Calculated properties

When trigonal Ba₃HfSnPbO₉ (P3m1) is calculated with BLYP, the volume is 16.1 Å³/atom.
When monoclinic YLuNb₂O₈ (C2) is calculated with DFT-LDA, the volume is 11.7 Å³/atom.
We ran GGA-PBEsol on Zr3PtRh2Zn3 (P-62m) and found that its volume is 16.6 Å³/atom.
We ran GGA-PBEsol on trigonal Sr₃Au₂Mg₂P₄ (P-3m1) and found that its volume is 22.6 Å³/atom.
When monoclinic HfVSe₄ (P2/m) is calculated with vdW-DF2, the volume is 25.7 Å³/atom.
We ran PET-OMat-S (machine-learned potential) on rhombohedral BaAl₂As₂ (R-3m) and found that its volume is 27.0 Å³/atom.
We ran r²SCAN on hexagonal CsLuS₂ (P6₃/mmc) and found that its volume is 27.8 Å³/atom.
When tetragonal ordered InP₀.₄As₀.₆ (I-4m2) is calculated with r²SCAN, the volume is 27.4 Å³/atom.
Experiment gives MgTe (P63mc) a volume of 32.42 Å³/atom (diffraction). When cubic MgTe (F-43m) is calculated with r²SCAN, the volume is 33.7 Å³/atom.
When cubic MgTiAuPd (F-43m) is calculated with r²SCAN, the volume is 16.4 Å³/atom.
We ran PBEsol+D3(BJ) on orthorhombic Sr₂CdSb₂ (Cmc2₁) and found that its volume is 30.6 Å³/atom.
We ran HSE on Sc2RhAu (P4/mmm) and found that its volume is 18.0 Å³/atom.
We ran vdW-DF2 on monoclinic HfSn₂Se₆ (C2/m) and found that its volume is 29.5 Å³/atom.
When orthorhombic AlB₂P₂As (Imm2) is calculated with GGA-PBEsol, the volume is 14.9 Å³/atom.
We ran r2SCAN+rVV10 on tetragonal Rh₂Ni₄AlGe₅ (I4/mmm) and found that its volume is 12.8 Å³/atom.
We ran r²SCAN on cubic Lu₃Zr (Pm-3m) and found that its volume is 27.0 Å³/atom.